Simulation summary

A (100)-oriented surface of tetragonal In2BP3 (No. 119) (slab thickness = 3.7 Å) was studied in sX-LDA, where its E_vac − E_VBM equals 4.98 eV.

Within PBEsol+DMFT, orthorhombic VLaBaO4 (No. 63) is found to have a theoretical E_g of 0.00 eV.

Within BEEF-vdW, a (100)-oriented surface of tetragonal ZnHfMg (No. 129) (slab thickness = 8.0 Å) is found to have a specific surface energy of 1.35 J m⁻².

monoclinic PbAu2PtLa4 (No. 8) was studied in HSE06 (remark: doubtful: it includes the strain energy of another functional's geometry), where its alloy formation enthalpy from the Pmm2 parent compounds La4Au3Pb and La4Pt3Pb equals 2.721 meV per atom.

The neutral Hf vacancy (V_Hf) (site 2 of 3) in a sheet of TiHf3S5Se3 (36-atom host supercell, chemical potentials taken from the elemental phases) was studied in PBEsol, where its defect formation energy equals 7.02 eV.

Within r2SCAN, Ba2SrAu3Zn6Ga3 (Fmm2) is found to have an E_form of -0.47 eV atom⁻¹.

Within PBEsol, a (100)-oriented surface of tetragonal FePrSi (No. 129) (slab thickness = 4.0 Å) (remark: doubtful) is found to have a theoretical E_g of 0.00 eV.

monoclinic Zn2Cd3Te4Se (No. 8) was studied in r²SCAN+D3(BJ)-ATM, where its alloy formation enthalpy from the Cm parent compounds Cd3Zn2Se5 and Cd3Zn2Te5 equals 13.32 meV per atom.

Within PBEsol, a substitutional Fe impurity at the Mg site (Fe_Mg) in orthorhombic Cu2MgSiS4 (No. 31) (site fraction 1/4) is found to have a M_tot per cell of 4 μB and a maximum local spin moment of 3.020 μB.

tetragonal ZnPd6Si (No. 139) was studied in PBEsol (remark: without LO-TO splitting), where its top zone-centre optical mode equals 285 1/cm.

L12 Rh3Ta was studied in optB88-vdW, where its DOS within ~0.4 eV of E_F equals 0.618 states/eV per atom.

Within HISS, a (001)-oriented surface of monoclinic Sn2Pb5Se7 (No. 12) (slab thickness = 9.5 Å) is found to have a theoretical minimum direct band gap of 1.061 eV.

Within PBEsol, hexagonal Ga4BiTa7C4 (No. 187) (pair arrangement: intermediate) is found to have a closest separation of the Bi atom pair of 3.247 Å.

Within r2SCAN, the neutral Ca vacancy (V_Ca) in tetragonal RuY2LaCa (No. 123) (simulation box of 30 atoms) is found to have an avg. 1NN radial relaxation around the defect (+ outward, − inward) of -0.019 Å and a largest displacement of a host atom of 0.213 Å.

A substitutional Pb impurity at the Ta site (Pb_Ta) in monoclinic TaLaO4 (25% Pb-doped) was studied in rMS-RPBEl, where its theoretical widest band gap in the vicinity of the Fermi level equals 1.896 eV and its theoretical energy gap between occupied and unoccupied states equals 0.691 eV.

A (110)-cut slab of Zr4NS (~8 Å thick ({100} of the parent tetragonal lattice)) was studied in PBEsol, where its DOS within ~0.2 eV of E_F equals 0.980 states/eV per atom.

Within r2SCAN, a (010)-oriented surface of orthorhombic PdRa2O3 (No. 71) (slab thickness = 8.2 Å) is found to have a specific surface energy of 0.87 J m⁻².

Ir5InGa4 (P4/mmm) was studied in SevenNet-0 (machine-learned potential) (remark: without LO-TO splitting), where its top zone-centre optical mode equals 221 1/cm.

Within DSH, Cd substituting for Ni in 2H-BaNiO3 (P63/mmc) (1 in 6) (remark: doubtful) is found to have a theoretical widest band gap in the vicinity of the Fermi level of 1.353 eV.

monoclinic PdAgPt4Ge2 (No. 8) was studied in PET-OMAD-S (machine-learned potential), where its alloy formation enthalpy from the C2/m parent compounds Pt2PdGe and Pt2AgGe equals 3.057 meV per atom.

Within r2SCAN, orthorhombic Al4Co2Ru3Ta (No. 38) is found to have a DOS within ~0.2 eV of E_F of 0.289 states/eV per atom, a spin polarization near the Fermi level of -9.98 %, a Voigt–Reuss–Hill shear modulus of 124.4 GPa, a Young's modulus (Voigt–Reuss–Hill average) of 312.6 GPa, a Poisson's ratio ν_H in the Hill approximation of 0.256 and an aggregate compressional wave velocity V_P of 6.512 km s⁻¹.

Within PBEsol, the (110) surface of Mg2PtSn (P4/mmm) (8.9 Å film) (remark: doubtful) is found to have a DOS within ~0.2 eV of E_F of 0.440 states/eV per atom.

A (11-20)-oriented surface of trigonal Co2TiP2 (No. 164) (slab thickness = 7.2 Å) was studied in BEEF-vdW, where its work function Φ equals 4.80 eV.

A substitutional Ba impurity at the Sr site (Ba_Sr) (next to 4 Ag and 3 Ga) in monoclinic GaAgSr2 (No. 11) (site fraction 1/16) was studied in PBEsol, where its DOS within ~0.4 eV of E_F equals 0.748 states/eV per atom.

Within AM05, rhombohedral Co3VZr2 (No. 166) is found to have an E_form of -0.38 eV atom⁻¹.

monoclinic Al4SnInNi8Y2 (No. 12) was studied in PET-OMat-S (machine-learned potential), where its volume per atom equals 15.7 A^3/atom.

Within r²SCAN+SOC, a substitutional Ru impurity at the Ir site (Ru_Ir) in tetragonal Ni2IrGe (No. 123) (site fraction 1/8) is found to have a DOS within ~0.4 eV of E_F of 0.814 states/eV per atom.

tetragonal AgNaC2 (No. 123) was studied in PET-OMAD-S (machine-learned potential) (remark: without LO-TO splitting), where its top zone-centre optical mode equals 1976 1/cm. Experiment gives it a highest zone-centre phonon of 1965 cm⁻¹ (powder, Raman).

Within r2SCAN, Cd5S3Se2 (Imm2) is found to have an E_form of -0.80 eV atom⁻¹.

Within r2SCAN, orthorhombic Co2Mn2SiGe (No. 31) is found to have a crystal density of 7.263 g cm⁻³, a mean nearest-neighbor separation of 2.360 Å, a cell parameter a of 3.760 Å, a unit-cell parameter b of 5.861 Å, a c-axis lattice parameter of 6.816 Å and a Si–neighbour distance averaged over the 9 closest atoms of 2.430 Å.

monoclinic KCsAs2F8 (No. 5) was studied in r2SCAN (remark: doubtful), where its hole effective mass (harmonic mean over directions) equals 6.753 m0.

Within PBEsol, a substitutional Er impurity at the Y site (Er_Y) in monoclinic Zr2Y2N3 (No. 12) (16.7% Er-doped) is found to have a cell parameter a of 11.31 Å, a unit-cell parameter b of 3.367 Å, a c-axis lattice parameter of 5.714 Å, a ⟨d⟩ from the doped site to its 5 NNs of 2.420 Å and a volumetric strain based on volume per atom of -0.318 %.